* PdCl2 (space group Pa-3, No. 205): HSE06 calculated energy gap 0.0 eV
* hexagonal Ni3Sn, 8 GPa: HSE06 calculated energy gap 0.0 eV [experiment: Ni3Sn (P63/mmc) at ambient pressure: band gap 0 eV (metallic, no gap)]
* ZnCd2HgS4 (space group I-42m): PBEsol calculated energy gap 0.7 eV
* Ta3Nb4Co6 (space group R-3m), -1.5% biaxial strain in the (0001) plane: PBEsol calculated energy gap 0.0 eV
* orthorhombic BeSiN2 (space group Pna21), -1% biaxial strain in the (010) plane: HSE06 calculated energy gap 6.5 eV
* CrO (space group P4_2/mmc, No. 131), -2.4% (001) biaxial strain: HSE06 calculated energy gap 3.0 eV
* Zr2TiGe2 (space group P4/mbm, No. 127), at the lattice parameters of Zr2TiSi2: PBEsol calculated energy gap 0.0 eV
* Ag2AsOF5 (space group Imm2), +2% biaxial strain in the (001) plane, other dimensions held: DD-RSH-CAM calculated energy gap 6.6 eV
* C2H6Se6 (space group P2_1/c, No. 14): r2SCAN+D3(BJ) calculated energy gap 0.6 eV
* Sr4Bi3SbO14 (space group C2/m), on the lattice of Ca4Bi3SbO14: HSE06 calculated energy gap 2.0 eV
* Hg2Cu2S3Te (space group Cm, No. 8): SCAN calculated energy gap 0.0 eV
* Ni2PtAl3 (space group P3m1, No. 156): HLE17 calculated energy gap 0.0 eV
* Fe3Pt2PdNi6 (space group Pmm2, No. 25), 5 GPa: HSE06 calculated energy gap 0.0 eV
* Cd5S4Se (space group I4/m, No. 87), uniaxial strain ε = -2% along [001]: HSE03 calculated energy gap 0.7 eV
* PNO2F6 (space group C2/m), at 1 GPa: DD-PBE0 calculated energy gap 9.8 eV
* Co6Mg3Al2Si (space group Immm, No. 71), 4.5 GPa: AM05 calculated energy gap 0.0 eV